Simulation summary

DD-RSH-CAM with spin-orbit coupling gives tetragonal Ba$_{3}$SiO$_{5}$ (I4/mcm) a calculated bandgap energy of 6.50 eV.

r²SCAN+rVV10 predicts that tetragonal SnIn$_{2}$ZnSr (I4mm) has a mean atomic volume of 26.1 Å³ per atom.

r²SCANh gives Cu16Ga16Te16SeS15 (P1) a ΔH$_{f}$ of -0.54 eV/atom.

derived from a search for surface states (r²SCAN+rVV10) predicts that Sr2P2Se6 (P21/c) (remark: may differ on a face or cut of like energy) has a semi-local surface gap normalised to the bulk value, E$_{g}$,surf/E$_{g}$,bulk of 95 %.

PBE0 predicts that tetragonal MgCs$_{2}$Cl$_{4}$ (I4/mmm) has a net magnetic moment μ of 0.00 μ_B/atom.

r²SCAN gives a hexagonal GaHf$_{2}$N(10$\bar{1}$2) slab (P6$_{3}$/mmc) a specific surface energy of 1.92 J m⁻².

r²SCAN+rVV10 gives a tetragonal Be$_{3}$Ni$_{4}$Ge(112) slab (P4/mmm) (no spin) a specific surface energy of 2.02 J m⁻².

G₀W₀@r²SCAN (with r²SCAN's spin-orbit coupling added) predicts that triclinic Ta$_{3}$Bi$_{7}$O$_{18}$ (P1) has a minimum vertical band gap from one-shot GW with spin-orbit coupling of 3.81 eV and a calculated G0W0+SOC direct–fundamental gap difference of 0.15 eV.

r²SCAN gives a tetragonal Sn$_{15}$Be$_{16}$ReAs$_{32}$(110) slab (P$\bar{4}$) a specific surface energy of 0.83 J m⁻².

r²SCAN+rVV10 gives K2Sn2S3 (I213) a modulus of rigidity (G) of 4 GPa and a tensile modulus of 11 GPa.

HSE06 gives triclinic Y$_{4}$Cu$_{4}$W$_{7}$O$_{32}$Se (P1) (remark: the magnetic order is undecided) a net magnetic moment μ of 0.04 μ_B/atom.

G₀W₀@r²SCAN (with r²SCAN's spin-orbit coupling added) predicts that tetragonal MgAg$_{2}$SiTe$_{4}$ (I$\bar{4}$) has a minimum vertical band gap from one-shot GW with spin-orbit coupling of 1.80 eV and a calculated G0W0+SOC direct–fundamental gap difference of 0.00 eV.

r²SCAN gives a rhombohedral La$_{15}$Ba$_{8}$SbO$_{32}$(0001) slab (R$\bar{3}$m) (remark: may be polar) a specific surface energy of 0.78 J m⁻².

r²SCAN gives monoclinic Sn$_{11}$PdBa$_{4}$O$_{16}$ (Pm) a ΔH$_{f}$ of -1.74 eV/atom.

r²SCAN predicts that SrNi2Cd (Pmma) (remark: the magnetic order is undecided) has a maximum local magnetic moment of 0.20 Bohr magnetons, a volume magnetization μ$_{0M}$ of 0.04 T, an abs(P(E$_{F}$)) of 9 % and an energy by which FM order is favored over the best competing order of 0.0 meV per magnetic atom.

r²SCAN gives orthorhombic HfGe (Pnma) a degree of elongation of the equilibrium particle shape of 1.11, a Wulff shape flatness of 1.05, a proportion of the equilibrium particle surface occupied by the dominant facet type of 50 %, an average surface energy γ$_{avg}$ of the Wulff particle of 1.30 J m⁻², an E$_{f}$ of a 5 nm nanoparticle of -0.489 eV/atom and a sphericity of the Wulff shape of 0.88.

In experiments on Sn (gray, Fd-3m), the formation enthalpy is -2.1 kJ/mol, or -0.0218 eV/atom (298 K, relative to white Sn). r²SCAN+rVV10 predicts that alpha-Sn (Fd$\bar{3}$m) (no spin) has a ΔH$_{f}$ of 0.00 eV/atom.

a Pourbaix diagram (r²SCAN, with tabulated energies of ions and oxides) gives Ta6Al7 (R-3m) (pH: 7) a Gibbs free energy relative to the stable Pourbaix phases at 1.23 V and pH 7 of 8.76 eV/atom, an atomic fraction lost to dissolution or gas evolution at pH 7 and 1.23 V (excluding O and H) of 0.00 % and a volume of O-bearing solid corrosion products normalized to the volume of material consumed (pH 7, 1.23 V) of 2.0.

r²SCAN predicts that monoclinic Zr$_{32}$RhTe$_{31}$ (Cm) has a mean atomic volume of 24.7 Å³ per atom.

r²SCAN predicts that an orthorhombic IrZrSi(101) slab (Pnma) has a specific surface energy of 2.18 J m⁻².

As measured, SnTe (Fm-3m) has a density of 6.44 g/cm³ and a cohesive energy of 568 kJ/mol (heats of formation). r²SCAN+rVV10 predicts that orthorhombic SnTe (Pnma) has a crystallographic density D$_{x}$ of 6.31 g/cm³, an energy relative to competing phases of 14 meV per atom and a cohesive energy per atom of 3.22 eV/atom.

r²SCAN gives hexagonal Al$_{5}$Mn (P$\bar{6}$2m) a net magnetic moment μ of 0.00 μ_B/atom.

r²SCAN predicts that monoclinic Nb$_{5}$C$_{4}$ (C2/m) has a ΔH$_{f}$ of -0.67 eV/atom.

r²SCAN+rVV10 predicts that CdIn2SiAs4 (I-4) has a ΔH$_{f}$ of -0.25 eV/atom.